Simulation summary

Q: What does AM05 give for BaO6SnZr2 in Imm2?
A: The theoretical minimum direct band gap is 2.942 eV.

Task: estimate the HSE result for BN in F-43m (+1.2% uniaxial strain along [111]).
Answer: theoretical minimum direct band gap 10.22 eV
Measurements on BN (hexagonal (layered), P63/mmc) find a smallest direct gap of 6.42 eV (film, 300 K, photocurrent excitation spectroscopy).

Task: estimate the DD-r2SCANH result for gamma-GaSe (uniaxially strained by +1% along [1-100]).
Answer: theoretical minimum direct band gap 2.120 eV
As measured, unstrained GaSe (R3m) has a band gap of 2.0 eV.

Q: What does vdW-DF-cx give for SSe2Zn3 in P31m?
A: The theoretical minimum direct band gap is 1.557 eV.

Task: estimate the PBEsol0+SOC result for Mg3Hg3Se5Te in P3m1.
Answer: theoretical minimum direct band gap 0.597 eV

Task: estimate the MGGAC result for GeSi7 in P-4m2 (+3% biaxial strain in the (001) plane).
Answer: theoretical minimum direct band gap 0.878 eV

Q: What does HSE give for GeHfS6Zr in P3m1 (in the ZrTiGeS6 lattice)?
A: The theoretical minimum direct band gap is 1.961 eV.

Q: What does HISS give for S4Te3Y4 in C2/m (under +3.6% shear between [100] and [010])?
A: The theoretical minimum direct band gap is 2.413 eV.

Task: estimate the HSE result for Ge4Si in R3m.
Answer: theoretical minimum direct band gap 1.006 eV
In experiments on Si0.2Ge0.8 (hexagonal (lonsdaleite, 2H) random alloy, P63/mmc), the band gap is 0.57 eV (nanostructure, 4 K, photoluminescence).

Q: What does HSE give for CdGa4Sb4Se in R3m?
A: The theoretical minimum direct band gap is 0.745 eV.

Q: What does r²SCAN give for CsNaO6Ta2 in Fm-3m?
A: The theoretical minimum direct band gap is 2.498 eV.

Task: estimate the GFN1-xTB (tight binding) result for AlB3N4 in P-4m2 (external pressure of 3 GPa).
Answer: theoretical minimum direct band gap 2.294 eV

Q: What does HSE give for BeCdHgS4Zn in Pm?
A: The theoretical minimum direct band gap is 2.291 eV, the hole effective mass m_h* harmonically averaged over directions is 0.429 m0, the Hill-averaged shear modulus G_H is 28.62 GPa, the Hill-averaged Young's modulus is 75.56 GPa, the polycrystalline Poisson's ratio ν (Hill average) is 0.320 and the polycrystalline longitudinal sound velocity is 4.604 km s⁻¹.

Task: estimate the r²SCAN result for Pb2SnS2Te in P-3m1.
Answer: theoretical minimum direct band gap 0.432 eV

Q: What does LDA (VWN) give for 4H-CSi (ε_biax = +3% in the (10-10) plane)?
A: The theoretical minimum direct band gap is 3.117 eV.
Measurements on unstrained CSi (cubic, F-43m) find a smallest direct gap of 6.0 eV (300 K).

Task: estimate the GGA-PBEsol result for NaBiHf2O6 in Imm2 (+1% uniaxial strain along [001]).
Answer: theoretical minimum direct band gap 3.343 eV

Task: estimate the HISS+SOC result for Sr2Cu2HfSe5 in C2/m.
Answer: theoretical minimum direct band gap 1.310 eV

Q: What does optB86b-vdW give for AlB2PAs2 in Imm2 (-2% uniaxial strain along [010])?
A: The theoretical minimum direct band gap is 1.270 eV.

Q: What does GGA-PBEsol give for BaNaP in P-62m?
A: The theoretical minimum direct band gap is 0.802 eV.

Task: estimate the HSE result for AlB3P4 in Cm (ε_biax = +1.6% in the (010) plane).
Answer: theoretical minimum direct band gap 1.478 eV

Task: estimate the HSE result for FNaRaS in P4/nmm.
Answer: theoretical minimum direct band gap 3.952 eV

Task: estimate the TASK result for InLiS2 in I4/mcm.
Answer: theoretical minimum direct band gap 3.348 eV
Experimentally, InLiS2 (Pna21) has a band gap of 3.59 eV (298 K).

Q: What does r2SCAN+D3(BJ)-ATM give for MgO3Si post-perovskite (under +1.12% shear between [010] and [100])?
A: The theoretical minimum direct band gap is 6.118 eV.
In experiments on unstrained MgO3Si (enstatite, Pbca), the band gap is 8.8 eV (300 K, normal-incidence specular reflectance).

Q: What does r2SCAN+D3(BJ) give for ZnSe in P3m1?
A: The theoretical minimum direct band gap is 1.895 eV.
In experiments on ZnSe (cubic, F-43m), the band gap is 2.67 eV (300 K).

Q: What does HSE give for Li2InGaSe4 in I-4 (at 4.5 GPa)?
A: The theoretical minimum direct band gap is 3.132 eV.

Q: What does HSE give for AlGa4P4Sb in Imm2 (ε_biax = -1% in the (001) plane)?
A: The theoretical minimum direct band gap is 1.399 eV, the E_strained − E_unstrained is 1.872 meV atom⁻¹ and the ⟨σ_∥⟩ (tension positive) is -1.384 GPa.

Task: estimate the HSE06@PBE result for AlNO4 in I-4.
Answer: theoretical minimum direct band gap 8.742 eV

Q: What does HSE give for AuH2I4Rb in I222 (in the RbAgH2I4 lattice)?
A: The theoretical minimum direct band gap is 3.271 eV.

Q: What does Hartree-Fock give for Br2Cl2Cu2Hg in C2?
A: The theoretical minimum direct band gap is 9.821 eV.

Task: estimate the HSE06+D3(BJ) result for Sb2Se2Te in R3m (+1% uniaxial deformation along [0001], cell otherwise fixed).
Answer: theoretical minimum direct band gap 0.486 eV

Q: What does r²SCAN give for Ca6ZrSe8 in Fm-3m (at 4 GPa)?
A: The theoretical minimum direct band gap is 1.872 eV.

Q: What does DSH give for FIRb in I4/mmm?
A: The theoretical minimum direct band gap is 4.447 eV.